Calculated properties

Cu$_3$In$_2$AlO$_6$ (space group C2/m, no. 12)
functional: GGA-PBEsol
remark: doubtful
directional harmonic mean hole mass ⟨1/m$_h$*⟩⁻¹: 3.545 m_e

WMoSe2S2 (space group P-6m2), neutral S-on-W antisite, 24-atom cell, from the pure elements
functional: r²SCAN+rVV10
remark: doubtful: it includes the strain energy of another functional's geometry
formation energy: 5.64 eV

CrSiTe$_3$ (space group R-3, no. 148)
functional: PBE+D3(BJ)
calculated E$_{gap}$: 0.22 eV
experiment: band gap = 0.4 eV (layered rhombohedral R-3, single crystal, 300 K, UV-visible absorption)

beta-Ga$_2$Se$_3$, Ge-on-Ga substitution (site 1 of 2), 8.33% Ge
functional: PBE0
remark: doubtful
calculated largest E$_g$ near the Fermi energy: 1.191 eV
experiment: undoped Ga2Se3 (β, Cc): band gap = 1.98 eV (300 K, indirect, optical absorption)

Pb2SiGeSn2 (space group P3m1)
functional: PBE+SOC
remark: doubtful: it includes the strain energy of another functional's geometry
excess enthalpy over a mechanical mixture of P3m1 Si$_3$GeSn$_2$ and P3m1 Pb$_3$GeSn$_2$: 71.74 meV atom⁻¹

WSiC2 (space group R3m), Al substituting for Si, 1 in 7
functional: GGA-PBEsol
ΔE$_{sub}$: 0.17 eV

MgPbS2 (space group Pmmn), (010) surface, 17.1 Å film
functional: r²SCAN+rVV10
ionization potential (IP): 4.74 eV

(11-20) ordered HgS$_{0.5}$Te$_{0.5}$ surface (space group R3m, no. 160), 8.8 Å film
functional: r²SCAN+D4
ionization potential (IP): 5.39 eV

PbSe, two-dimensional crystal
functional: GGA-PBEsol
directional harmonic mean hole mass ⟨1/m$_h$*⟩⁻¹: 0.112 m_e

ordered In$_{0.75}$Ga$_{0.25}$P (space group P3m1, no. 156)
functional: HSE06
calculated largest E$_g$ near the Fermi energy: 1.221 eV
calculated energy separation between the highest filled and lowest empty states: 1.221 eV
experiment: In0.75Ga0.25P (P63mc): band gap = 1.6 eV (nanostructure, 10 K, photoluminescence assigned to band-to-band emission)

(110) half-Heusler YAuPb surface, 7.1 Å film
functional: GGA-PBEsol
average nearest-neighbour interatomic distance: 2.896 Å
geometric slab thickness excluding atomic radii: 5.350 Å
minimum interatomic distance: 2.822 Å

ordered Ge$_{0.5}$Si$_{4.5}$C (space group P1, no. 1), neutral Si vacancy defect (site 9 of 9), 24-atom cell
functional: GGA-PBEsol
DOS within ~0.4 eV of E$_F$: 0.234 states/eV per atom